Calculated properties

Within r2SCAN meta-GGA, Hf substituting for In in ZnInAlTe4 (I-4) (1 in 5) is found to have a lattice constant a of 6.238 Å, a lattice constant c of 11.88 Å, a mean distance from the doped site to its 4 nearest neighbours of 2.780 Å and a change in volume per atom of 0.439 %.
the Ru-Rh-Co compound Ru5Rh3Co4 (P3m1, #156) was studied in r2SCAN meta-GGA, where its lattice constant a equals 2.667 Å and its lattice constant c equals 24.97 Å.
alpha-Li3N was studied in r2SCAN meta-GGA, where its lattice constant a equals 3.610 Å and its lattice constant c equals 3.856 Å. In experiments on it, a = 3.658 Å (hexagonal).
Cl substituting for O (site 2 of 4) in UI2O8 (P21/c) (1 in 32) was studied in DFT (PBEsol), where its lattice constant a equals 4.164 Å, its lattice constant b equals 16.07 Å, its lattice constant c equals 5.878 Å, its mean distance from the doped site to its nearest neighbour equals 2.497 Å and its change in volume per atom equals 3.158 %.
CuZn (R-3m) (under +1.5% of biaxial strain in the (111) plane) was studied in DFT (PBEsol), where its lattice constant a equals 4.182 Å and its lattice constant c equals 5.005 Å.
Within r2SCAN meta-GGA, TiTaNi2Si2 (titanium tantalum nickel silicide) (Amm2, #38) is found to have a lattice constant a of 3.230 Å, a lattice constant b of 3.930 Å and a lattice constant c of 12.80 Å.
Within r2SCAN meta-GGA, IrWO5 (iridium tungsten oxide) (Amm2, #38) is found to have a lattice constant a of 3.759 Å, a lattice constant b of 3.921 Å and a lattice constant c of 12.34 Å.
Cu6MoO8 (Pm-3) was studied in r2SCAN meta-GGA, where its lattice constant a equals 5.432 Å.
Within r2SCAN meta-GGA, the Ni-Cu compound NiCu7 (P2/m, #10) is found to have a lattice constant a of 4.344 Å, a lattice constant b of 2.528 Å and a lattice constant c of 8.351 Å.
Within r2SCAN meta-GGA, Li2ZnSi (P63/mmc) is found to have a lattice constant a of 4.186 Å, a lattice constant c of 8.229 Å, a density of 2.854 g/cm³, a mean distance to the nearest neighbour of 2.573 Å and a shortest distance between two atoms of 2.417 Å. In the lab, it shows a = 4.246, c = 8.224 Å (X-ray diffraction).
Te substituting for Se (site 2 of 3) in Cd3ZnSSe3 (P3m1) (1 in 12) was studied in r2SCAN meta-GGA, where its lattice constant a equals 4.211 Å, its lattice constant c equals 13.96 Å, its mean distance from the doped site to its 4 nearest neighbours equals 2.764 Å and its change in volume per atom equals 1.387 %.
CaPdPtGe2 (calcium palladium platinum germanide) (Cmme, #67) was studied in r2SCAN meta-GGA, where its lattice constant a equals 6.093 Å, its lattice constant b equals 6.123 Å and its lattice constant c equals 10.07 Å.
Within r2SCAN meta-GGA, SrGeP2 (I-42d) is found to have a lattice constant a of 6.961 Å and a lattice constant c of 8.028 Å.
CoPS (P213) was studied in r2SCAN meta-GGA, where its lattice constant a equals 5.405 Å.
Hg5SeTe4 (I-4, #82) was studied in r2SCAN meta-GGA, where its lattice constant a equals 10.26 Å, its lattice constant c equals 6.499 Å, its density equals 7.725 g/cm³, its mean distance to the nearest neighbour equals 2.767 Å and its shortest distance between two atoms equals 2.700 Å.
Within r2SCAN meta-GGA, Mn substituting for Si (6-fold site) in BaSi4O9 (P-6c2) (1 in 8) is found to have a lattice constant a of 6.546 Å, a lattice constant c of 9.506 Å, a mean distance from the doped site to its 6 nearest neighbours of 1.880 Å and a change in volume per atom of 2.474 %.
SrGa2S4 (strontium gallium sulfide) (Cccm, #66) was studied in r2SCAN meta-GGA, where its lattice constant a equals 6.023 Å, its lattice constant b equals 10.51 Å and its lattice constant c equals 10.56 Å.
Zn substituting for Cu (site 2 of 2) in Cu6InSn (P-6m2) (1 in 18) was studied in r2SCAN meta-GGA, where its lattice constant a equals 5.479 Å, its lattice constant c equals 4.289 Å, its mean distance from the doped site to its 12 nearest neighbours equals 2.720 Å and its change in volume per atom equals 1.028 %.
Within r2SCAN meta-GGA, a Ge-for-As substitution in YSr2AsO6 (R-3, #148) (1-in-4 replacement) is found to have a lattice constant a of 5.713 Å, a lattice constant c of 13.85 Å, a mean distance from the doped site to its 6 nearest neighbours of 1.889 Å and a change in volume per atom of 0.890 %.
Within r2SCAN meta-GGA, a Cu-for-Co substitution in HfCoSi (hafnium cobalt silicide) (P4/nmm, #129) (1-in-8 replacement) is found to have a lattice constant a of 3.710 Å, a lattice constant c of 6.334 Å, a mean distance from the doped site to its 4 nearest neighbours of 2.362 Å and a change in volume per atom of 0.487 %.
Within HSE06 hybrid DFT, TiHfGe2O8 (Imm2, #44) is found to have a lattice constant a of 6.386 Å, a lattice constant b of 6.496 Å and a lattice constant c of 6.009 Å.
HfMnO4 (P2/c) was studied in HSE06 hybrid DFT (remark: not the ground state), where its lattice constant a equals 4.724 Å, its lattice constant b equals 5.241 Å, its lattice constant c equals 4.999 Å, its density equals 8.049 g/cm³, its mean distance to the nearest neighbour equals 1.894 Å and its β of the conventional cell equals 97.42 °.
Cu2BeSiSe4 (I-42m, #121) was studied in r2SCAN meta-GGA, where its lattice constant a equals 5.312 Å and its lattice constant c equals 11.18 Å.
Within HSE06 hybrid DFT, ZrS2 (zirconium sulfide) (C2/m, #12) is found to have a lattice constant a of 18.78 Å, a lattice constant b of 3.704 Å, a lattice constant c of 6.011 Å and a β of the conventional cell of 90.65 °.
A Ga-for-Zn substitution (site 2 of 3) in Zn3Cd3Se5Te (P3m1, #156) (1-in-12 replacement) was studied in r2SCAN meta-GGA, where its lattice constant a equals 4.232 Å, its lattice constant c equals 20.83 Å, its mean distance from the doped site to its 4 nearest neighbours equals 2.582 Å and its change in volume per atom equals 0.757 %.
Within DFT (PBEsol), a Pd-for-Ru substitution in skutterudite Ru4NdSb12 (x_Pd = 25%) is found to have a lattice constant a of 9.296 Å, a mean distance from the doped site to its 6 nearest neighbours of 2.661 Å and a change in volume per atom of 1.147 %.
Within r2SCAN meta-GGA, Pb4Sn2S3Se3 (Pmm2) is found to have a lattice constant a of 4.246 Å, a lattice constant b of 6.042 Å and a lattice constant c of 12.88 Å.
Within DFT (PBEsol), Ge3Se2Te (P21/m, #11) is found to have a lattice constant a of 6.770 Å, a lattice constant b of 3.963 Å and a lattice constant c of 10.87 Å.
Within DFT (PBEsol), the Mn-Fe-Pd-Ni compound MnFePd2Ni4 (P4/mmm, #123) (+0.5% biaxial strain in the (001) plane) is found to have a lattice constant a of 3.660 Å and a lattice constant c of 7.159 Å.
Within r2SCAN meta-GGA, Sc substituting for Ta in rock-salt TaC (Fm-3m) (1 in 27) is found to have a lattice constant a of 4.466 Å, a mean distance from the doped site to its 6 nearest neighbours of 2.264 Å and a change in volume per atom of 0.235 %.
AgNa2AsS4 (I-4, #82) was studied in r2SCAN meta-GGA, where its lattice constant a equals 7.077 Å and its lattice constant c equals 7.377 Å.
the Pd-Ag-Sn compound Pd2AgSn4 (R-3m, #166) was studied in r2SCAN meta-GGA, where its lattice constant a equals 4.388 Å, its lattice constant c equals 27.79 Å, its density equals 8.553 g/cm³, its mean distance to the nearest neighbour equals 2.746 Å and its shortest distance between two atoms equals 2.701 Å.